Calculated properties

When Sr3Zr2O7 in Cmc21 is calculated with r²SCAN, the lattice thermal conductivity in its best direction at 300 K by the Boltzmann equation in r2SCAN is 2.41 W/(m K).
We ran r2SCAN+U on Cu2(PO4)F in C2/c and found that its energy of formation is -1.8 eV/atom.
When 3R-copper gallium oxide is calculated with r2SCANh, the computed band gap is 2.2 eV. Experimentally, CuGaO2 (R-3m) has a band gap of 2.55 eV (powder, optical absorption).
We ran r²SCAN on Zr4BN3 in Pm-3m and found that its volume is 13 Å³/atom.